crystal; symmetry; case; method; remark; result; experimental value
Hf3ZrSe5Te3; Pm; neutral Te monovacancy (site 2 of 3), 24-atom cell; PBE+D3(BJ); doubtful: the moment doesn't fit the electron count, so bands are partly filled on this k-mesh; "net spin moment of the cell 1.348 μB; largest spin moment on one atom 0.204 μB"; -
alpha-magnesium chloride; R-3m; -; GLLB-SC; -; calculated smallest direct gap 9.494 eV; band gap 9.2 eV
zinc-blende SiGe; F-43m; (110) surface, 3.9 Å film, hydrogen-capped; LAK; doubtful: it includes the strain energy of another functional's geometry; surface energy relative to the bulk and H2 molecules 0.129 J/m²; -
BN; P-6m2; sheet, 2 layers; HSE06 hybrid DFT; doubtful; electron affinity 0.88 eV; BN (cubic, F-43m): electron affinity -0.3 eV
Hf3SnSe8; P-3m1; neutral Hf vacancy, 36-atom cell; PBE+D3(BJ); -; density of states within about 0.4 eV of the Fermi level 0.428 states/eV per atom; -
MgCN2; R-3m; neutral O interstitial, 32-atom cell, from the pure elements; DFT (PBEsol); -; defect formation energy 0.98 eV; -
AlGaO3; P-1; -; HSE06@PBE; -; "calculated widest gap near the Fermi level 5.166 eV; calculated gap between filled and empty levels 5.166 eV"; AlGaO3 (alloy, R-3c): band gap 6.45 eV (film, XPS energy-loss onset)
InGa4As5; Cm; neutral As monovacancy (site 2 of 5), 30-atom cell; PBE+rVV10L; doubtful: the moment doesn't fit the electron count, so bands are partly filled on this k-mesh; "net spin moment of the cell 0.778 μB; largest spin moment on one atom 0.064 μB"; -
CoNiGeSi(001) slab; P21; 9.1 Å film; DFT (PBEsol); -; calculated band gap 0.00 eV; -
GeSb2Se2Te2; R3m; 2D form, 2 layers; optB88-vdW; doubtful; work function 4.88 eV; -
AlCu(11-20) slab; R-3m; 8.3 Å film; DFT (PBE); -; surface energy 1.12 J/m²; -
Si3CGe2(11-20) slab; P3m1; 5.5 Å film; DFT (PBE); doubtful: it includes the strain energy of another functional's geometry; surface energy 0.64 J/m²; -
rutile-type magnesium hydride(001) slab; -; 18.0 Å film; HSE06 hybrid DFT; -; calculated band gap 4.49 eV; -
platinum disulfide(110) slab; Pa-3; 10.3 Å film; DFT (PBE); -; density of states within about 0.2 eV of the Fermi level 0.577 states/eV per atom; -
NbW2MoSi8(010) slab; Cmmm; 11.9 Å film; r2SCAN meta-GGA; -; density of states within about 0.2 eV of the Fermi level 0.384 states/eV per atom; -
Zr3TaSe8; P2/m; -; PBE+D3(BJ); -; energy of formation -1.20 eV per atom; -
wurtzite ZnSe; P63mc; Cu substituting for Zn, under +2% of biaxial strain in the (0001) plane, 8.33% Cu; HSE06 hybrid DFT; -; "calculated widest gap near the Fermi level 1.929 eV; calculated gap between filled and empty levels 0.000 eV"; undoped ZnSe (wurtzite, P63mc): band gap 2.8 eV (300 K, direct)
TaSn3Se8; P2/m; neutral Ta-on-Sn antisite (site 1 of 2), 24-atom cell; vdW-DF2; -; density of states within about 0.4 eV of the Fermi level 0.333 states/eV per atom; -
TiSiC2; R3m; -; PET-MAD-S 1.6+D3(BJ) (machine-learned potential); -; lowest optical phonon at the zone centre (negative if imaginary) 197.6 cm⁻¹; -
SnGe2; P3m1; B at the Ge position (next to 4 Ge), 1 in 16; DFT-LDA; -; density of states within about 0.4 eV of the Fermi level 0.121 states/eV per atom; -
InGaSe2; P-3m1; -; DFT-LDA; -; volume 25.7 Å³ per atom; -
ScGe2NbO8; I-4; neutral O monovacancy (site 1 of 2), 24-atom cell; PBE0; -; "calculated widest gap near the Fermi level 3.157 eV; calculated gap between filled and empty levels 3.157 eV"; -
FeNiB2(010) slab; P21/m; 6.0 Å film; DFT (PBEsol); -; work function 5.34 eV; -
L12 TaCo3; -; neutral Co monovacancy, 32-atom cell; DFT (PBEsol); -; density of states within about 0.4 eV of the Fermi level 1.099 states/eV per atom; -
ScIn3O6; R3; -; SevenNet-l3i5 (machine-learned potential); -; volume 12.9 Å³ per atom; -
Th2SiGe; Pmc21; (010) surface, 11.7 Å film; r2SCAN meta-GGA; -; work function 3.31 eV; -
CaPbTi2O6; Pmm2; -; DFT (PBEsol); -; "mean electronic relative permittivity 5.788; long-wavelength refractive index (mean over directions) 2.406"; -
CoNi2Al3; P-3m1; Zn at the Al position (next to 2 Co and 6 Ni), 1 in 18; DFT (PBEsol); -; substitution energy 0.84 eV; -
Al2PAs; R3m; neutral P antisite on the As site, under +4.5% of biaxial strain in the (0001) plane ({111} on the underlying cubic axes), 28-atom cell; DFT (PBEsol); -; "calculated widest gap near the Fermi level 1.135 eV; calculated gap between filled and empty levels 1.135 eV"; -
Si3C2Ge; C2221; -; DFT (PBEsol); -; calculated smallest direct gap 0.231 eV; -
InGaS2; R3m; 2D form, 3 layers; HSE06@PBE; -; calculated band gap 1.93 eV; -
ScIn2Al3Mg3O12; Cm; -; DFT-LDA; doubtful: it includes the strain energy of another functional's geometry; energy of mixing from InAlMgO4 and ScAlMgO4 in the R3m structure 13.41 meV/atom; -